Compound & Symmetry & Method & V/N [Å³/atom] & lab value \\
\hline
Na4Hf2Ge3O12 & R-3c & DFT-r2SCAN & 14 & volume 13.04 Å³/atom (diffraction) \\
C22H14Cl2O & Pc & r²SCAN+rVV10 & 10 & - \\
K2Cu3RuF12 & C2 & DFT-r2SCAN & 15 & - \\
CaBiS2F & P4/nmm & r²SCAN+rVV10 & 21 & - \\
Rh5Pd & Cmmm & DFT-r2SCAN & 14 & - \\
C16H14Br2S2 & P1 & r²SCAN+rVV10 & 11 & - \\
Cs2KHgBr5 & Cmc21 & r²SCAN+rVV10 & 37 & - \\
NiIn2Se4 & P1 & r²SCAN+rVV10 & 26 & - \\
Tl2HBr3 & C2/c & r²SCAN+rVV10 & 29 & - \\
K2LiOCl & P4/mmm & DFT-r2SCAN & 21 & - \\
Bi7Ir3O18 & Cm & DFT-r2SCAN & 14 & - \\
C14H12CdN4OS2 & C2/c & r²SCAN+rVV10 & 11 & - \\
Tm3Ru & Pnma & DFT-r2SCAN & 25 & - \\
YGeSe & I4/mmm & DFT-r2SCAN & 23 & - \\
TbRe2 & P6_3/mmc & DFT-r2SCAN & 19 & - \\
Ni2RhIr3 & C2/c & DFT-r2SCAN & 13 & - \\